Simulation summary

Calculations on Mg2Se3O (P2_1) (fixed Mg2S3O cell) with DD-PBE0 yield a computed band gap of 1.67 eV.

With DFT-LDA, we obtain for CaMg2Pt2 (I4/mmm) a mean atomic volume of 19.6 Å3/atom.

Calculations on Hf2N2S (P-3m1) (external pressure of 2 GPa) with OFR2 yield a mean atomic volume of 13.8 Å3/atom.

Calculations on LaZr2Zn (P4/mmm) with r2SCAN meta-GGA yield an electronic DOS in a window of about ±0.2 eV centered on the Fermi energy of 0.658 states/eV per atom, a mean carrier speed at the Fermi energy of 3.492 10⁵ m/s, an unscreened plasma energy averaged over polarisation directions of 3.458 eV, a Drude plasma frequency for light polarized in the basal plane of 3.729 eV, a c-axis Drude plasma frequency of 2.840 eV and a directionally averaged resistivity–mean free path product of 18.12 10⁻¹⁶ Ω m².

Calculations on LaCoH6 (R-3m) with DFT (PBEsol) yield a K_0 of 77 GPa.

With DFT-LDA, we obtain for La2ZnAl3 (R-3m) a stiffness matrix element C33 of 130.0 GPa, a stiffness matrix element C44 of 42.30 GPa, a VRH Poisson's ratio of 0.243, an aggregate compressional wave velocity V_P of 4.859 km s⁻¹, an aggregate shear-wave velocity V_S of 2.829 km s⁻¹ and a Debye temperature derived from elastic moduli of 339.5 K.

Calculations on BaSrMgB2S6 (Cm) (-1% biaxial strain in the (100) plane) with BLYP+D3(BJ) yield a computed band gap of 1.63 eV.

Calculations on RuCuNiAl3 (P3m1) with DFT (PBEsol) yield a resistivity ρ at 300 K of 17.3 micro-ohm cm.

Calculations on SrAgBi (P-6m2) with DFT (PBEsol) yield an electronic DOS in a window of about ±0.2 eV centered on the Fermi energy of 0.262 states/eV per atom and a mean carrier speed at the Fermi energy of 3.957 10⁵ m/s.

Calculations on ScBS3 (R-3c) with PET-MAD-S 1.6 (machine-learned potential) (remark: without LO-TO splitting) yield a maximum zone-center phonon frequency (no LO-TO splitting) of 816 cm^-1.

Calculations on AgPdAl2 (Fm-3m) with r2SCAN-L (remark: doubtful) yield a mean carrier speed at the Fermi energy of 12.57 10⁵ m/s.

With HSE06 hybrid DFT, we obtain for AgCd2AlTe4 (I-42m) (+3% (001) biaxial strain, out-of-plane dimension fixed) a computed band gap of 1.54 eV.

Calculations on AuCoP (F-43m) with MACE-MPA-0 (machine-learned potential) yield a mean atomic volume of 14.6 Å3/atom.

Calculations on Ga4NP2Sb (P3m1) (+1% [1-100] uniaxial strain) with r2SCAN+rVV10 yield a computed band gap of 0.00 eV.

Calculations on YAuAgAl (F-43m) with r2SCAN-L yield an electronic DOS in a window of about ±0.2 eV centered on the Fermi energy of 0.382 states/eV per atom and a mean carrier speed at the Fermi energy of 6.872 10⁵ m/s.

Calculations on FrLuSe2 (R-3m) with DFT (PBEsol) yield a mean atomic volume of 30.8 Å3/atom.

In the lab, unstrained TiO2 (P42/mnm) shows a volume of 10.41 Å³/atom (diffraction). Calculations on titanium dioxide(B) (C2/m) (+1% [010] uniaxial strain) with Buckingham (force field) yield a mean atomic volume of 12.0 Å3/atom.

Experiment gives ZnTe (P63mc) a band gap of 2.3 eV (nanostructure, micro-photoluminescence of single nanowires at room temperature). Calculations on hexagonal zinc telluride (P6_3mc) with AM05 yield a computed band gap of 1.30 eV.

Calculations on ordered W0.5Mo0.5Ge0.25Si1.75 (P4mm) with HSEsol yield an electronic DOS in a window of about ±0.4 eV centered on the Fermi energy of 0.058 states/eV per atom.

Calculations on Na4SrP2 (R-3m) with HSE06 hybrid DFT yield a mean atomic volume of 23.8 Å3/atom.

As measured, unstrained TaIrGe (cubic half-Heusler (LiAlSi-type), F-43m) has a band gap of 1.64 eV (ceramic, 300 K, UV-vis diffuse reflectance). With HSE06 hybrid DFT, we obtain for half-Heusler TaIrGe (under biaxial strain of +2.4% in the (110) plane) a computed band gap of 1.53 eV.

With mTASK, we obtain for LiScC (F-43m) (-2% [111] uniaxial strain) a computed band gap of 1.58 eV.

With WC, we obtain for MgCd5S4Te2 (Cm) a mean atomic volume of 27.1 Å3/atom.

With r2SCAN+rVV10, we obtain for TaCoSi (Cmcm) a mean atomic volume of 13.0 Å3/atom.

Calculations on V2CSn (R-3m) with optB86b-vdW yield a mean atomic volume of 13.6 Å3/atom.

Measurements on SiC (8-layer polytype, P63mc) find a band gap of 2.8 eV (optical). With optPBE-vdW, we obtain for silicon carbide (Ama2) a computed band gap of 0.00 eV.

With DFT (PBEsol), we obtain for FePdCu2 (P4mm) (-2% [100] uniaxial strain) an electronic DOS in a window of about ±0.2 eV centered on the Fermi energy of 0.595 states/eV per atom, a mean carrier speed at the Fermi energy of 4.420 10⁵ m/s, a spin polarization around the Fermi energy of -41.95 %, a maximum atom-resolved spin moment of 2.733 μB, a strain energy of 2.863 meV/atom and a uniaxial stress σ (positive in tension) of -4.014 GPa.

With DFT (PBEsol), we obtain for ordered Mg0.5Cd0.5Se0.5Te0.5 (R3m) a stiffness matrix element C13 of 28.47 GPa, a stiffness matrix element C33 of 65.67 GPa, a stiffness matrix element C44 of 11.69 GPa, a VRH Poisson's ratio of 0.352, an aggregate compressional wave velocity V_P of 3.595 km s⁻¹ and an aggregate shear-wave velocity V_S of 1.718 km s⁻¹.

With HSE06 hybrid DFT, we obtain for beta-cobalt aluminide (remark: without LO-TO splitting) a maximum zone-center phonon frequency (no LO-TO splitting) of 341 cm^-1.

Calculations on Al5N2Sb3 (Imm2) with DFT-LDA yield an electronic DOS in a window of about ±0.4 eV centered on the Fermi energy of 0.180 states/eV per atom.

With HSE06 hybrid DFT, we obtain for MoF2Cl2 (P2/c) (external pressure of 4.5 GPa) a magnetization M of 0.40 μ_B/atom.

With HSE06 hybrid DFT, we obtain for WPt8 (I4/mmm) a mean atomic volume of 15.1 Å3/atom.